Calculated properties

* cubic Y₂Pt₆B (Fm3̄m): HSE06 formation energy per atom -1.14 eV per atom
* rhombohedral Sc₆MgZnN₂ (R32): PET-OMat-S (machine-learned potential) (remark: doubtful; without LO-TO splitting) maximum zone-center phonon frequency (no LO-TO splitting) 423 cm^-1
* triclinic NiAg₂Cu₂Ir₂ (P1), P1 ordered phase, 46% dissimilar pairs: r2SCAN+rVV10 (remark: doubtful: it includes the strain energy of another functional's geometry) formation energy per atom 0.26 eV per atom
* orthorhombic TiTa₂Ge₆ (C222), +2.4% [001] uniaxial strain: PBEsol (remark: doubtful) strain energy per atom 9.417 meV/atom
* trigonal TiPt₂Si₆ (P3̄m1): OFR2 formation energy per atom -0.34 eV per atom
* trigonal Mo₂MnS₂Se₄ (P3m1): r2SCAN+rVV10 (remark: not the ground state; doubtful; without LO-TO splitting) maximum zone-center phonon frequency (no LO-TO splitting) 353 cm^-1
* tetragonal FePd₃ (I4/mmm): r2SCAN bulk modulus K 184 GPa; vs lab value: FePd3 (atomically ordered cubic (Cu3Au type), Pm-3m): bulk modulus 188 GPa (single crystal, high-pressure single-crystal neutron diffraction)
* GdCoPbSi2 (Aem2), at 10 GPa: PBEsol average DOS within approximately ±0.2 eV of the Fermi level 0.407 states/eV per atom, degree of spin polarisation around E_F -8.58 %, maximum local spin moment 6.901 μ_B
* tetragonal HfMn₂Ga₅ (I4/mmm), AFM, alternating (110) planes: PBEsol total magnetic moment per atom 0.00 μ_B/atom
* C20H8S2 (P21/c), at 1.5 GPa: SCAN+rVV10 (remark: doubtful) m_h* (harmonic average over directions) 3.244 m0
* Sr3V2O8 (R-3m), -1% biaxial strain in the (10-10) plane: r2SCAN computed minimum direct energy gap 4.209 eV; vs lab value: unstrained Sr3V2O8 (R-3m): band gap 3.75 eV (powder, UV-vis diffuse reflectance)
* orthorhombic Ti₄Ni₂Si₃Ge (Amm2): PBEsol average DOS within approximately ±0.2 eV of the Fermi level 0.596 states/eV per atom